Simulation summary

* rhombohedral WCa3O6 (R-3), +1% biaxial strain in the (0001) plane: PBEsol volume 13.8 Å³/atom; vs expt.: unstrained WCa3O6 (P21/c): volume = 12.91 Å³/atom (diffraction)
* monoclinic Hf2In2O7 (C2/m): PBE volume 15.5 Å³/atom
* rhombohedral TiZnCTe (R3m): SevenNet-l3i5 (machine-learned potential) volume 21.5 Å³/atom
* Zn3HgTe4 (R3m): Stillinger-Weber (force field) volume 29.6 Å³/atom